[HSE06] monoclinic PbS (lead sulfide) (P2_1/m, #11), 6 GPa: volume = 25.6 Å^3/atom [experimental value: PbS (Fm-3m) at ambient pressure: volume 26.15 Å³/atom (diffraction)]
[HSE06] cubic InYF6 (Fm-3m, #225): volume = 19.2 Å^3/atom
[r²SCAN] monoclinic SnLiBr3 (P2_1/m, #11), shear strain of +3.38% between the [100] and [010] directions (remark: without LO-TO splitting): highest-frequency Γ mode without LO–TO splitting = 329 1/cm
[HSE06] rhombohedral Mg2Cd3STe4 (R3m, #160): frequency of the lowest Γ-point optical mode (negative values denote imaginary frequencies) = 23.84 1/cm